cubic perovskite CsPbF₃, -1.5% uniaxial strain along [001] | DFT (PBEsol) | mean electron effective mass: 0.40 m_e
tetragonal Ba₃ZrTi₂O₉ [P4mm, tetragonal], at 20 GPa | DFT (r2SCAN) (remark: doubtful) | hole mass (harmonic mean over directions): 1.232 m_e
orthorhombic CdZnSeS [Pmm2, orthorhombic], -3% biaxial strain in the (001) plane | DFT (r2SCAN) | energy relative to the unstrained cell: 9.096 meV/atom | mean in-plane stress, positive in tension: -2.096 GPa
NaBaTiNbO6 [F-43m] | mBJ (remark: doubtful) | hole mass (harmonic mean over directions): 1.955 m_e
hexagonal LiMgPt₄ [P6̄, hexagonal], +1.2% biaxial strain in the (0001) plane | DFT (PBEsol) | volume: 14.9 Å³/atom
B4 MgO, +3% biaxial strain in the (11-20) plane | PET-OMat-S (machine-learned potential) | volume: 12.6 Å³/atom; vs expt.: unstrained MgO (Fm-3m): volume = 9.31 Å³/atom (296 K, diffraction)
trigonal PbSiC₂ [P3m1, trigonal] | DFT (PBEsol) | formation energy: 0.85 eV/atom
tetragonal SrPbTi₂O₆ [P4/mmm, tetragonal] | hybrid DFT (HSE06) | calculated smallest direct gap: 3.414 eV
cubic CsPbBr3 [Pm-3m], -1.6% uniaxial strain along [111] | PBE0 | calculated smallest direct gap: 2.931 eV
tetragonal ordered W₀.₅Mo₀.₅O₃ [P4/n, tetragonal] | DFT (PBEsol) | lattice constant a: 5.186 Å | lattice constant c: 7.991 Å | density: 5.807 g/cm³ | mean distance to the nearest neighbour: 1.805 Å | shortest distance from O to its first shell of neighbours: 1.712 Å | longest distance from O to its first shell of neighbours: 1.898 Å
Sc3In2AlN6 [P3m1] | PET-OMAD-S (machine-learned potential) (remark: without LO-TO splitting) | highest zone-center phonon frequency: 652 cm-1
Ba2TiSnO6 [Amm2], +2.4% uniaxial strain along [100], other dimensions held | optB88-vdW | mean electron effective mass: 0.37 m_e
hexagonal SnO₂ [P6₂22, hexagonal] | DFT (PBE) | volume: 23.2 Å³/atom; vs expt.: SnO2 (P42/mnm): volume = 11.91 Å³/atom (diffraction)
theta-Al₂O₃, +4.5% shear strain between [010] and [100] | DFT (r2SCAN) | calculated smallest direct gap: 5.913 eV; vs expt.: unstrained Al2O3 (α (sapphire), R-3c): band gap = 8.8 eV
orthorhombic SnWO₅ [Amm2, orthorhombic] | DFT (PBEsol) | volume: 14.0 Å³/atom
trigonal MgGeN₂ [P3m1, trigonal] | PET-MAD-S 1.6 (machine-learned potential) (remark: without LO-TO splitting) | highest zone-center phonon frequency: 851 cm-1
trigonal CaGaSiH [P3m1, trigonal] | GW (G0W0 from PBE) | calculated smallest direct gap: 1.871 eV
trigonal PtPbCSn [P3m1, trigonal] | DFT (PBE) | density: 10.16 g/cm³ | mean distance to the nearest neighbour: 2.381 Å | lattice constant a: 3.709 Å | lattice constant c: 14.63 Å | mean distance from the Pt site to its first shell of neighbours: 2.668 Å
InSb3SeTe5 [Cm], on the lattice of BiSb3SeTe5 | PBE+D3(BJ) | mean distance to the nearest neighbour: 2.860 Å | mean distance from the In site to its 5 nearest neighbours: 2.956 Å
Zr4S3Se3Te2 [Pm] | PBE+D3(BJ) | volume: 24.9 Å³/atom
monoclinic Pb₂WO₅ [C2/m, monoclinic] | DFT (PBE) | calculated band gap: 2.88 eV; vs expt.: band gap = 3.9 eV (powder, UV/Vis reflectance absorption edge)
orthorhombic ReAg [Cmmm, orthorhombic] | AM05 | density of states within about 0.2 eV of the Fermi level: 0.766 states/eV per atom | mean Fermi velocity: 5.698 10⁵ m/s
alpha-WP₂, +2% biaxial strain in the (100) plane, other dimensions held | PET-OMat-S (machine-learned potential) | energy relative to the unstrained cell: 14.59 meV/atom | mean in-plane stress, positive in tension: 7.439 GPa
tetragonal LaFe₂Ge₂ [I4/mmm, tetragonal] | DFT (PBEsol) | volume: 16.7 Å³/atom